Calculated properties

Formula & Space group & System & Functional & Remark & Result & experiment \\
\hline
tetragonal MgAg$_2$SiS$_4$ & I-4 & - & DFT-PBEsol & - & formation energy -0.67 eV per atom & - \\
tetragonal TaNb$_2$W$_4$Al & P4/mmm & biaxial ε$_∥$ = +2.4%, (110) plane & DFT (r2SCAN) & - & a-axis length 4.569 Å; c-axis length 6.506 Å; ρ$_{calc}$ 13.82 g/cm^3; mean nearest-neighbour distance 2.792 Å; shortest Al–neighbor distance in the first coordination shell 2.829 Å; d$_{max}$ from Al to its first coordination shell 2.829 Å & - \\
rhombohedral CuGaSTe & R3m & [0001] axis strained uniaxially by -1% & DFT-PBEsol & doubtful & shortest S–neighbor distance in the first coordination shell 2.207 Å & - \\
orthorhombic Ta$_2$AlGe & Immm & - & PET-OMAD-S (machine-learned potential) & - & formation energy -0.15 eV per atom & - \\
InGaSe2 & P4/mmm & - & DFT-PBE & - & mean density of states in a window of roughly ±0.2 eV centred on E$_F$ 0.425 states/eV per atom & - \\
trigonal AlBSb$_2$ & P3m1 & - & DFT-PBEsol & - & volume per atom 23.3 Å3/atom & - \\
G-phase Zr$_6$Co$_7$Al$_{16}$ & - & +1% [001] uniaxial strain, lateral dimensions fixed & DFT-PBEsol & - & mean density of states in a window of roughly ±0.4 eV centred on E$_F$ 0.702 states/eV per atom; strain-induced change in total energy -0.305 meV/atom; uniaxial stress (tension positive) 1.182 GPa & - \\
Pb3STe2 & I4/mmm & - & HSE03 & - & calculated E$_{gap}$ 0.61 eV & - \\
orthorhombic Sn$_5$S$_4$Se & Immm & - & DFT-PBE & - & ρ$_{calc}$ 5.207 g/cm^3; mean nearest-neighbour distance 2.922 Å; a-axis length 4.162 Å; lattice parameter b 5.897 Å; c-axis length 20.81 Å; average nearest-neighbor distance at the 6-coordinate Sn site 2.945 Å & - \\
MoW3 & Ama2 & - & PBE+SOC & doubtful & mean density of states in a window of roughly ±0.2 eV centred on E$_F$ 0.419 states/eV per atom & - \\
rhombohedral Al$_2$PAs & R3m & fixed Ga$_2$PAs cell & PET-OMat-S+D3(BJ) (machine-learned potential) & - & K$_0$ 80 GPa & - \\
CdSc2S4 & Fd-3m & - & DFT-PBEsol & - & formation energy -1.59 eV per atom & - \\
tetragonal TiNbRu$_2$ & P4/mmm & biaxial ε$_∥$ = +2%, (001) plane & MACE-MPA-0 (machine-learned potential) & - & strain-induced change in total energy 5.907 meV/atom; average in-plane stress (σ$_{xx}$ + σ$_{yy}$)/2 (tensile > 0) 3.494 GPa & - \\
trigonal Ga$_2$BSb$_3$ & P3m1 & - & PBE+D3(BJ) & - & calculated E$_{gap}$ 0.00 eV & - \\
monoclinic aluminium niobate & P2$_1$ & - & SevenNet-0 (machine-learned potential) & - & volume per atom 12.0 Å3/atom & - \\
enargite Cu$_3$AsS$_4$ & - & +1% biaxial strain parallel to (001), zero out-of-plane strain & PET-OMat-S (machine-learned potential) & - & strain-induced change in total energy 2.058 meV/atom; average in-plane stress (σ$_{xx}$ + σ$_{yy}$)/2 (tensile > 0) 1.746 GPa & - \\
TaMn2Al & Fm-3m & - & DFT-PBEsol & - & ρ$_{calc}$ 10.13 g/cm^3; mean nearest-neighbour distance 2.567 Å; a-axis length 5.928 Å; average nearest-neighbor distance at the 8-coordinate Ta site 2.567 Å & - \\
rhombohedral Cd$_5$S$_4$Te & R3m & [0001] axis strained uniaxially by +0.75% & Stillinger-Weber (force field) & - & volume per atom 26.6 Å3/atom & - \\
monoclinic KLaSiS$_4$ & P2$_1$/m & biaxial ε$_∥$ = -1.2%, (001) plane & HSE06@PBE & - & calculated lowest direct bandgap 3.728 eV & - \\
Li2AuCuCd4 & R3m & - & PET-OMAD-S (machine-learned potential) & - & polycrystalline shear modulus in the Voigt-Reuss-Hill approximation 18.26 GPa; E$_{Hill}$ 50.01 GPa; elastic tensor component C$_{11}$ 116.1 GPa; elastic tensor component C$_{12}$ 47.29 GPa; elastic tensor component C$_{13}$ 28.76 GPa; elastic tensor component C$_{33}$ 132.2 GPa & - \\
TiNb2N3 & C2/m & - & DFT-PBEsol & - & K$_0$ 323 GPa & - \\
Ge3Si3N8 & Pm & - & PET-OMAD-S+D3(BJ) (machine-learned potential) & - & volume per atom 11.3 Å3/atom & - \\
orthorhombic W$_2$S$_3$Se & Pmm2 & [001] axis strained uniaxially by -1% & rev-vdW-DF2 & - & calculated E$_{gap}$ 0.83 eV & - \\
cubic zirconium mononitride & - & - & DFT-PBE & - & volume per atom 12.1 Å3/atom & volume = 11.99 Å³/atom (diffraction) \\
Ge7Si3 & R3m & +1.6% biaxial strain in the (10-10) plane & DFT-PBE & - & volume per atom 23.4 Å3/atom & - \\
monoclinic HfNb$_3$Si$_4$ & Pm & - & rev-vdW-DF2 & - & volume per atom 15.9 Å3/atom & - \\
trigonal lanthanum lutetium oxide & P-3m1 & - & MACE-MPA-0 (machine-learned potential) & - & lowest zone-center optical phonon frequency (negative if imaginary) 48.82 cm⁻¹ & - \\
orthorhombic SrPtZn & Ima2 & - & SevenNet-l3i5 (machine-learned potential) & - & lowest zone-center optical phonon frequency (negative if imaginary) 59.16 cm⁻¹ & - \\
tetragonal aluminium tantalate & I-4m2 & biaxial ε$_∥$ = -2%, (001) plane & DFT-PBE & - & calculated lowest direct bandgap 2.418 eV & - \\
tetragonal Ca$_5$Cl$_2$Br$_8$ & P4/n & - & DFT-PBEsol & - & static ε$_r$ 12.6 & - \\
orthorhombic FeNiB$_2$ & Pmc2$_1$ & - & SevenNet-l3i5 (machine-learned potential) & - & formation energy -0.31 eV per atom & - \\
orthorhombic NbMoTiVSi$_4$ & Pmm2 & - & DFT-PBEsol & - & a-axis length 3.085 Å; lattice parameter b 7.855 Å; c-axis length 4.754 Å; ρ$_{calc}$ 5.765 g/cm^3; mean nearest-neighbour distance 2.556 Å; shortest Si–neighbor distance in the first coordination shell 2.511 Å & - \\